Simulation summary

[DFT-HSE06] GaNiTa [#107] (remark: without LO-TO splitting): highest optical phonon frequency at Γ = 227 cm⁻¹
[DFT-r2SCAN] half-Heusler LuNiSb [F-43m], at 12 GPa (remark: without LO-TO splitting): highest optical phonon frequency at Γ = 227 cm⁻¹
[DFT-PBEsol] PtLi2Rb2O4 [#12] (remark: without LO-TO splitting): highest optical phonon frequency at Γ = 702 cm⁻¹
[DFT-r2SCAN] Sr6Ag3AlSn2 [C2], -1% uniaxial strain along [001] (remark: without LO-TO splitting): highest optical phonon frequency at Γ = 221 cm⁻¹
[DFT (LDA)] Li3NaTe2 [#115] (remark: without LO-TO splitting): highest optical phonon frequency at Γ = 362 cm⁻¹
[HSE03] ScCo2Sn [Fm-3m] (remark: doubtful; without LO-TO splitting): highest optical phonon frequency at Γ = 258 cm⁻¹
[DFT-HSE06] GaIr2Hf [#139], (001) in-plane biaxial strain of -2.4%, no out-of-plane cell relaxation (remark: without LO-TO splitting): highest optical phonon frequency at Γ = 223 cm⁻¹
[DFT-HSE06] Zn2Cu2Ca [#139] (remark: without LO-TO splitting): highest optical phonon frequency at Γ = 200 cm⁻¹
[DFT-PBEsol] Zn4CuLiLa2 [#38] (remark: without LO-TO splitting): highest optical phonon frequency at Γ = 399 cm⁻¹
[PET-OMAD-S+D3(BJ) (machine-learned potential)] rhombohedral KNbO3 [R3m], +1.5% uniaxial strain along [1-100], other dimensions held (remark: without LO-TO splitting): highest optical phonon frequency at Γ = 549 cm⁻¹; vs expt.: unstrained KNbO3 (R3m): highest zone-centre phonon 600 cm⁻¹ (A1(TO) frequency)
[DFT-r2SCAN] orthorhombic TiBaO3 (remark: without LO-TO splitting): highest optical phonon frequency at Γ = 545 cm⁻¹; vs expt.: highest zone-centre phonon 532 cm⁻¹ (Raman scattering)
[SevenNet-0 (machine-learned potential)] In2SbGaAlAs5 [#8], uniaxial strain ∥ [001]: +1.5% (remark: without LO-TO splitting): highest optical phonon frequency at Γ = 292 cm⁻¹
[DFT-r2SCAN] C11b Pd2Hf (remark: without LO-TO splitting): highest optical phonon frequency at Γ = 190 cm⁻¹
[DFT-r2SCAN] Nb2Ga [I4/mmm] (remark: without LO-TO splitting): highest optical phonon frequency at Γ = 207 cm⁻¹
[DFT-r2SCAN] Cu2CoCaO4 [#123] (remark: doubtful; without LO-TO splitting): highest optical phonon frequency at Γ = 599 cm⁻¹
[DFT-PBEsol] RhRbCs2F6 [#148], sheared by +0.75% between the [11-20] and [0001] axes (remark: without LO-TO splitting): highest optical phonon frequency at Γ = 533 cm⁻¹
[DFT-r2SCAN] YAgMgCa [#216] (remark: without LO-TO splitting): highest optical phonon frequency at Γ = 226 cm⁻¹
[DFT-PBEsol] CuAg3 [#139] (remark: without LO-TO splitting): highest optical phonon frequency at Γ = 193 cm⁻¹
[DFT-PBEsol] Ga2InYN4 [#82], (001) biaxial strain, ε = -2.4% (remark: without LO-TO splitting): highest optical phonon frequency at Γ = 635 cm⁻¹
[SevenNet-0+D3(BJ) (machine-learned potential)] CaC4Se4 [#141] (remark: without LO-TO splitting): highest optical phonon frequency at Γ = 1943 cm⁻¹
[DFT-r2SCAN] L12 Zn3Nb [#221] (remark: without LO-TO splitting): highest optical phonon frequency at Γ = 248 cm⁻¹
[PET-MAD-S 1.6 (machine-learned potential)] Ga2AlN2P [P3m1] (remark: without LO-TO splitting): highest optical phonon frequency at Γ = 742 cm⁻¹
[DFT-r2SCAN] Ni2ScBaSi2 [#99] (remark: without LO-TO splitting): highest optical phonon frequency at Γ = 338 cm⁻¹
[SevenNet-0 (machine-learned potential)] W2TiC2 [#71], at the lattice parameters of TiNb2C2 (remark: without LO-TO splitting): highest optical phonon frequency at Γ = 590 cm⁻¹